[r2SCAN+rVV10] W6TeBr3Cl7 (R32): magnetic moment = 0.00 μB per atom
[DFT (r2SCAN)] LuNi (Pnma), (101) surface, no spin: surface energy = 1.42 J/m²
[hybrid DFT (HSE06)] LaOSe (Cmce): formation energy = -2.73 eV per atom
[r2SCAN+rVV10] Ag2Th5Sb(103) (I4/mcm): surface energy = 1.37 J/m²
[DFT (r2SCAN)] VNb3Ta2Cu7O18(113) (C2/m): surface energy = 0.69 J/m²
[DFT (r2SCAN)] CsNO2 (P42/ncm): magnetic moment = 0.00 μB per atom
[hybrid DFT (HSE06)] Cs2PtC4N4 (I4/mcm): calculated least direct gap = 1.50 eV, calculated band gap with spin-orbit coupling = 1.37 eV
[r2SCAN+rVV10] WCu2Te4 (P-42c): bulk modulus = 29 GPa
[r2SCAN+rVV10] marcasite-type OsTe2: volume = 23.0 Å³ per atom; vs measured: OsTe2 (Pa-3): volume 21.81 Å³/atom (diffraction)
[r2SCAN+U+rVV10] Co3CuSi4O10Cl3 (Cm): formation energy = -2.13 eV per atom
[DFT (r2SCAN)] δ′-SrSiO3 (P21/c): electronic permittivity by r2SCAN = 2.83
[DFT (r2SCAN)] ZnMo3Si5 (Fdd2): density = 6.68 g/cm³, energy above competing phases = 80 meV/atom, cohesive energy = 4.96 eV/atom, states at Fermi level = 0.37 per eV per atom